Calculated properties

BeZrN2 (P3m1) / r2SCAN / average volume per atom: 11 Å^3/atom
titanium(IV) oxide (TiO2) (P6222) / PBE / average volume per atom: 20 Å^3/atom; vs measured: TiO2 (P42/mnm): volume 10.41 Å³/atom (diffraction)
scandium orthotantalate (ScTaO4) (P21) / r2SCAN / average volume per atom: 11 Å^3/atom
Tl2NiPdF6 (Fm-3m) / PBE / average volume per atom: 15 Å^3/atom
Ba3CeS7 (Imm2) / r2SCAN+rVV10 / average volume per atom: 28 Å^3/atom
Gd5Au10Cd3In2 (I4/mmm) / r2SCAN / average volume per atom: 21 Å^3/atom
NbS4 (P-1) / HSEsol / average volume per atom: 22 Å^3/atom
Li3AlH6 (R-3) / PBE / average volume per atom: 9 Å^3/atom; vs measured: volume 8.94 Å³/atom (diffraction)